Cu₂AlBSe₄ (I4̄), uniaxial strain ∥ [001]: +1.5%
functional: PET-MAD-S 1.6 (machine-learned potential)
average volume per atom: 19.3 A^3/atom

strontium orthostannate (Cmce), -2% isotropic strain within the (100) plane
functional: PBEsol
average volume per atom: 14.4 A^3/atom

Sr2Mg3O5 (Immm), +1.6% uniaxial strain along [001]
functional: HISS
average volume per atom: 12.8 A^3/atom

LaNbO4 (I41/a)
functional: TM
average volume per atom: 14.0 A^3/atom
lab value: LaNbO4 (C2/c): volume 13.95 Å³/atom (diffraction)

PtPd₃Mn₄ (I4/mmm), uniaxial strain ∥ [100]: -1.2%
functional: PBEsol
average volume per atom: 13.9 A^3/atom

zinc oxide (Pm3̄n)
functional: PBEsol
average volume per atom: 14.5 A^3/atom
lab value: ZnO (P63mc): volume 11.80 Å³/atom (diffraction)

FeGa₂Te₄ (P4̄2m), uniaxial strain ∥ [001]: -2.4%
functional: r2SCAN
remark: not the ground state
average volume per atom: 30.4 A^3/atom

Pb₂SnSTe₂ (P3m1), -0.8% isotropic strain within the (0001) plane
functional: LDA
average volume per atom: 28.9 A^3/atom

SnZrF₆ (R3̄)
functional: PET-OMAD-S (machine-learned potential)
average volume per atom: 21.2 A^3/atom
lab value: SnZrF6 (P2/c): volume 13.83 Å³/atom (295 K, diffraction)

Sr₃CaRh₄Sn₄ (I4mm)
functional: HSE06
average volume per atom: 25.2 A^3/atom

Ba₄SSe₃ (Cmmm), -1.2% isotropic strain within the (100) plane
functional: r2SCAN
average volume per atom: 35.3 A^3/atom

K2NaInF6 (I4/m)
functional: r2SCAN
average volume per atom: 15.4 A^3/atom